Calculated properties

- WS2 (tungsten disulfide) (P-6m2), at a pressure of 4.5 GPa: HSE06+D3 theoretical band gap 1.68 eV [measured: WS2 (P-6m2): optical gap 2.0 eV (film, 1 layer, photoluminescence)]